formula	symmetry	experiment	method	formation energy per atom [eV per atom]
Mn₂TiGe	Fm3̄m, #225	-	r2SCAN	-0.28
arsenic(II) sulfide	P2₁2₁2₁, #19	AsS (P21/c): formation enthalpy = -34.5 kJ/mol (at 298 K, by fluorine bomb calorimetry)	r2SCAN+rVV10	-0.04
Au₆Sn₂Sb	C2/m, #12	-	r2SCAN	0.00
YNi₅As₂	Immm, #71	-	r2SCAN	-0.51
Co₅MnO₁₂	C2/m, #12	-	r2SCAN+U+rVV10	-0.96
Pd5AuBi2	Pmma	-	r2SCAN	-0.21
Ti₇SiN₈	Fm3̄m, #225	-	r2SCAN	-1.67
SrSnSe₃	P2₁/c, #14	-	r2SCAN+rVV10	-1.14
Ag₅In₃	C2/c, #15	-	r2SCAN	-0.04
YFePdGe₂	I4̄m2, #119	-	r2SCAN	-0.63
PtZnGe	F4̄3m, #216	-	r2SCAN	-0.40
Li₂CaMnCl₆	R3, #146	-	r2SCAN+U	-2.11
CaCr(CO₃)₂	P1̄, #2	-	r2SCAN+U	-2.11
La₃Rh₃Bi₄	I4̄3d, #220	-	r2SCAN+rVV10	-0.81
C14H18CoN12O8	P-1	-	r2SCAN+rVV10	-0.32
Sr₄O(SeO₃)Se₂	Pm, #6	-	r2SCAN	-2.22